First-principles data

Slack's formula on r2SCAN's elastic constants gives chalcopyrite GaCuSe₂ a lattice thermal conductivity at 300 K by Slack's formula of 3.9 W/(m K).
r2SCAN+U, with Eu²⁺ and U = 5 eV predicts that EuRhAs (P63/mmc) has a position of the lowest empty 4f level by r2SCAN+U of 9.2 eV and a position of the highest filled 4f level by r2SCAN+U of -1.1 eV.
DFT (r2SCAN) predicts that ZrSc₂Cl₄ (P2₁/m) (anion: Cl) has an energy of hydrolysis to HCl of -2.85 eV per H₂O.
r2SCAN linear response predicts that CsRbFe2Te4 (P2/c) has a Curie-Weiss temperature by linear response of -1589 K.
DFT (r2SCAN) predicts that NaBeH3 (Pm-3m) has a density of 1.58 g/cm³ and a cohesive energy of 2.49 eV/atom.
hybrid DFT (HSE06) predicts that AgLuOSe (P4/nmm) has a calculated band gap of 1.87 eV.
DFT (r2SCAN) predicts that perovskite CoMgH₃ has a calculated band gap of 1.24 eV.
hybrid DFT (HSE06) gives Mg₅As₂Te₂ (P-3m1) a calculated least direct gap of 2.19 eV.
r2SCAN+U fit to orders predicts that FeMnNaO₄ (Pc) (transition: Curie) has a mean-field Curie temperature by the fit to orders of 141 K, a Curie-Weiss temperature by the fit to orders of -91 K and a magnon bandwidth by the fit to orders of 35 meV.
DFT (r2SCAN) predicts that CuPt₂Th (P6₃/mmc) has a volume of 19.4 Å³/atom.
PBEsol+DMFT at 600 K with a fixed double counting, paramagnetic gives Ni₇Co₉H₄ (R3m) (double counting: fixed, kelvin: 600) a paramagnet's gap by DMFT of 0.0 eV and a largest instantaneous local moment along one axis by DMFT of 1.66 μB.
DFT-PBE gives Al₂BaGe₂ (I4/mmm) a volume of 23.8 Å³/atom. Experiment gives it a volume of 23.56 Å³/atom (diffraction).